DFT results

At the DFT-PBE level, cubic BaZrO3 (at 3 GPa) shows a lattice parameter a of 4.201 Å, a ρ_calc of 6.193 g/cm^3, a mean nearest-neighbor separation of 2.275 Å, a minimum first-shell coordination distance d_min of Ba of 2.971 Å, a longest Ba–X distance (X = first-shell neighbor) of 2.971 Å and a relative change in volume ΔV/V0 of -1.901 %. Experimentally, BaZrO3 (cubic perovskite, Pm-3m) at ambient pressure has a = 4.199 Å. Experimentally, BaZrO3 (perovskite type, Pm-3m) at ambient pressure has a density of 6.232 g/cm³ (X-ray cell volume).
According to PBE+U, Ca3CoSi2O8 (space group C2/c) has a lattice parameter a of 9.621 Å, a cell parameter along the b axis of 5.295 Å, a lattice constant c of 13.43 Å and a β (conventional cell) of 92.20 deg.
At the DFT-PBEsol level, BiRu2AsO6 (space group R3) (at 12 GPa) shows a lattice parameter a of 5.552 Å, a lattice constant c of 11.98 Å, a ρ_calc of 9.068 g/cm^3, a mean nearest-neighbor separation of 2.031 Å, a minimum first-shell coordination distance d_min of Bi of 2.283 Å and a longest Bi–X distance (X = first-shell neighbor) of 2.434 Å.
At the DFT-PBEsol level, wurtzite MgO (+1% biaxial strain in the (11-20) plane) shows a lattice parameter a of 3.317 Å, a lattice constant c of 5.066 Å, a ρ_calc of 2.801 g/cm^3, a mean nearest-neighbor separation of 1.979 Å, a minimum first-shell coordination distance d_min of O of 1.979 Å and a longest O–X distance (X = first-shell neighbor) of 1.996 Å. In the lab, unstrained MgO (periclase, cubic, Fm-3m) shows a density of 3.6 g/cm³.
According to PBE+U, K3BiV2O8 (space group P-3m1) has a lattice parameter a of 6.089 Å and a lattice constant c of 7.763 Å.
At the DFT-PBE level, MgCdZnO3 (space group P3m1) (+1.5% uniaxial strain along [0001]) shows a lattice parameter a of 3.348 Å, a lattice constant c of 8.545 Å, a ρ_calc of 5.006 g/cm^3, a mean nearest-neighbor separation of 2.028 Å, a minimum first-shell coordination distance d_min of Cd of 2.189 Å and a longest Cd–X distance (X = first-shell neighbor) of 2.245 Å.
According to DFT-PBEsol, AgInSTe (space group I2_12_12_1) has a lattice parameter a of 6.016 Å, a cell parameter along the b axis of 6.192 Å, a lattice constant c of 12.04 Å, a ρ_calc of 5.661 g/cm^3, a mean nearest-neighbor separation of 2.581 Å and a minimum first-shell coordination distance d_min of Ag of 2.519 Å.
At the DFT (LDA) level, orthorhombic BiNiO3 (space group Pnma) (+3% biaxial strain in the (001) plane) shows a lattice parameter a of 5.591 Å, a cell parameter along the b axis of 7.674 Å, a lattice constant c of 5.097 Å, a ρ_calc of 9.588 g/cm^3, a mean nearest-neighbor separation of 2.013 Å and a minimum first-shell coordination distance d_min of Bi of 2.291 Å.
According to DFT-PBE, KNaLi2Se2 (space group P4mm) (-2% biaxial strain in the (001) plane) has a lattice parameter a of 4.278 Å, a lattice constant c of 7.451 Å, a ρ_calc of 2.848 g/cm^3, a mean nearest-neighbor separation of 2.786 Å and a minimum first-shell coordination distance d_min of Na of 3.115 Å.
According to DFT-PBE, Lu3PtNi3Cd8 (space group Fm-3m) has a lattice parameter a of 13.28 Å.
At the DFT-PBEsol level, Ti2CoAl3 (space group Pmm2) shows a lattice parameter a of 3.838 Å, a cell parameter along the b axis of 3.919 Å, a lattice constant c of 11.51 Å, a ρ_calc of 4.518 g/cm^3 and a mean nearest-neighbor separation of 2.626 Å.
According to DFT-PBEsol, CoNiSi4 (space group R-3m) (-2.4% biaxial strain in the (0001) plane) has a lattice parameter a of 3.679 Å, a lattice constant c of 37.72 Å, a ρ_calc of 5.183 g/cm^3, a mean nearest-neighbor separation of 2.264 Å, a minimum first-shell coordination distance d_min of Co of 2.252 Å and a longest Co–X distance (X = first-shell neighbor) of 2.316 Å.
According to DFT-PBEsol, LaAgPb5 (space group P4/mmm) (-0.75% biaxial strain in the (001) plane) has a lattice parameter a of 4.960 Å, a lattice constant c of 8.120 Å, a ρ_calc of 10.66 g/cm^3, a mean nearest-neighbor separation of 3.119 Å, a minimum first-shell coordination distance d_min of La of 3.449 Å and a longest La–X distance (X = first-shell neighbor) of 4.060 Å.
According to DFT-PBE, Ti2SeS (space group Imm2) (+0.75% biaxial strain in the (100) plane) has a lattice parameter a of 3.327 Å, a cell parameter along the b axis of 6.676 Å, a lattice constant c of 5.840 Å, a ρ_calc of 5.294 g/cm^3, a mean nearest-neighbor separation of 2.535 Å and a minimum first-shell coordination distance d_min of Ti of 2.528 Å.
At the rVV10 level, CdSiSeTe2 (space group R3m) (-1.2% biaxial strain in the (0001) plane) shows a lattice parameter a of 3.851 Å, a lattice constant c of 31.29 Å, a ρ_calc of 5.883 g/cm^3, a mean nearest-neighbor separation of 2.808 Å, a minimum first-shell coordination distance d_min of Se of 2.747 Å and a longest Se–X distance (X = first-shell neighbor) of 2.919 Å.
According to DFT-PBEsol, LiNbS2 (space group P-6m2) (-0.5% biaxial strain in the (0001) plane) has a lattice parameter a of 3.270 Å, a lattice constant c of 26.76 Å, a ρ_calc of 4.394 g/cm^3, a mean nearest-neighbor separation of 2.461 Å, a minimum first-shell coordination distance d_min of Nb of 2.463 Å and a longest Nb–X distance (X = first-shell neighbor) of 2.528 Å.
According to DFT-PBEsol, Ba2LaCu3O7 (space group Pmmm) has a lattice parameter a of 3.870 Å, a cell parameter along the b axis of 3.916 Å, a lattice constant c of 11.67 Å, a ρ_calc of 6.726 g/cm^3, a mean nearest-neighbor separation of 2.100 Å and a minimum first-shell coordination distance d_min of Cu of 1.852 Å. As measured, Ba2LaCu3O7 (Pmmm) has a = 3.897, b = 3.934, c = 11.791 Å (X-ray powder diffraction, on the paper's own axes).
At the PBE+D3(BJ) level, WMoSTe2Se (space group Pmn21) (+2.4% biaxial strain in the (010) plane) shows a lattice parameter a of 3.428 Å, a cell parameter along the b axis of 13.16 Å, a lattice constant c of 5.886 Å, a ρ_calc of 8.080 g/cm^3, a mean nearest-neighbor separation of 2.561 Å and a minimum first-shell coordination distance d_min of Mo of 2.423 Å.
At the DFT-r2SCAN level, ZrMo3C2N2 (space group P-3m1) (+1% biaxial strain in the (11-20) plane) shows a lattice parameter a of 2.974 Å, a lattice constant c of 11.69 Å, a ρ_calc of 8.066 g/cm^3, a mean nearest-neighbor separation of 2.194 Å, a minimum first-shell coordination distance d_min of C of 2.151 Å and a longest C–X distance (X = first-shell neighbor) of 2.398 Å.
At the DFT (LDA) level, Ba2YGaTe5 (space group Cmc2_1) shows a lattice parameter a of 4.418 Å, a cell parameter along the b axis of 19.81 Å, a lattice constant c of 13.74 Å, a ρ_calc of 5.917 g/cm^3, a mean nearest-neighbor separation of 2.908 Å and a minimum first-shell coordination distance d_min of Ga of 2.575 Å. In experiments on Ba2YGaTe5 (Cmc21), a = 4.441, b = 20.035, c = 14.053 Å (153 K, diffraction, on the paper's own axes).
According to DFT-PBEsol, BaSrHf2O6 (space group P4/mmm) (+1.5% biaxial strain in the (001) plane) has a lattice parameter a of 4.187 Å, a lattice constant c of 8.196 Å, a ρ_calc of 7.835 g/cm^3, a mean nearest-neighbor separation of 2.237 Å, a minimum first-shell coordination distance d_min of O of 2.024 Å and a longest O–X distance (X = first-shell neighbor) of 2.094 Å.
At the DFT-PBEsol level, Sn3CGe2 (space group I-4m2) shows a lattice parameter a of 4.048 Å, a lattice constant c of 17.41 Å, a ρ_calc of 5.976 g/cm^3, a mean nearest-neighbor separation of 2.450 Å, a minimum first-shell coordination distance d_min of Ge of 2.583 Å and a longest Ge–X distance (X = first-shell neighbor) of 2.593 Å.
At the DFT-r2SCAN level, LiF (space group Fm-3m) (at 20 GPa) shows a lattice parameter a of 3.753 Å, a ρ_calc of 3.260 g/cm^3, a mean nearest-neighbor separation of 1.876 Å, a minimum first-shell coordination distance d_min of Li of 1.876 Å, a longest Li–X distance (X = first-shell neighbor) of 1.876 Å and a relative change in volume ΔV/V0 of -16.11 %. Measurements on LiF (Fm-3m) at ambient pressure find a density of 2.6 g/cm³ (single crystal, 293 K). Measurements on LiF (NaCl structure, Fm-3m) at ambient pressure find a = 4.027 Å (299 K).
According to DFT-PBEsol, NbSi7C8 (space group P3m1) has a lattice parameter a of 3.103 Å, a lattice constant c of 20.70 Å, a ρ_calc of 3.710 g/cm^3, a mean nearest-neighbor separation of 1.901 Å, a minimum first-shell coordination distance d_min of Si of 1.881 Å and a longest Si–X distance (X = first-shell neighbor) of 1.909 Å.